Calculated properties

formula  symmetry  method  result  measured
VCl3  R-3  r²SCAN  cell parameter a 6.119 angstrom; lattice parameter c 18.121 angstrom  a = 6.01 Å (FeCl3 type, X-ray powder diffraction)
TbB4  P4/mbm  r2SCAN+rVV10  cell parameter a 7.100 angstrom; lattice parameter c 4.017 angstrom  a = 7.118, c = 4.029 Å (tetragonal)
In2BP3O12  P63/m  revTPSS  cell parameter a 8.267 angstrom; lattice parameter c 7.857 angstrom  a = 8.17, c = 7.737 Å (293 K, diffraction)
Cs2Cd3Te4  Ibam  r²SCAN  cell parameter a 6.801 angstrom; lattice parameter c 15.725 angstrom  a = 6.667, b = 13.01, c = 15.39 Å (diffraction, on the paper's own axes)
LaRh  Cmcm  revPBE+D3  cell parameter a 3.916 angstrom; lattice parameter b 11.029 angstrom; lattice parameter c 4.157 angstrom  -
TlPbI3  Cmcm  PBEsol  cell parameter a 4.568 angstrom; lattice parameter b 14.866 angstrom; lattice parameter c 11.667 angstrom  a = 4.622, b = 14.871, c = 11.814 Å (295 K, powder X-ray diffraction, on the paper's own axes)
Cs2Ba3(P2O7)2  P212121  PBE0  cell parameter a 8.999 angstrom; lattice parameter b 9.774 angstrom; lattice parameter c 18.814 angstrom  a = 9.017, b = 9.606, c = 18.689 Å (296 K, diffraction, on the paper's own axes)
SrSeO4  P21/c  B3LYP  cell parameter a 7.000 angstrom; lattice parameter b 7.451 angstrom; lattice parameter c 8.752 angstrom; lattice angle β 126.84 degrees  b = 7.34 Å (single crystal, single-crystal X-ray diffraction, on the paper's own axes)